Q: What does r2SCAN meta-GGA give for inverse perovskite Ba3SiO?
A: The calculated max. energy gap near EF is 0.511 eV and the calculated highest occupied to lowest unoccupied eigenvalue gap is 0.511 eV.
In experiments on Ba3SiO (Pnma), the band gap is 0.62 eV (orthorhombic inverse perovskite, ceramic, 300 K, diffuse reflectance).

Task: estimate the HSE12s result for Se substituting for As in a sheet of AsP3 (1 in 12).
Answer: calculated max. energy gap near EF 1.495 eV, calculated highest occupied to lowest unoccupied eigenvalue gap 1.495 eV, total magnetization of the cell 1 μB and maximum local spin moment 0.383 μB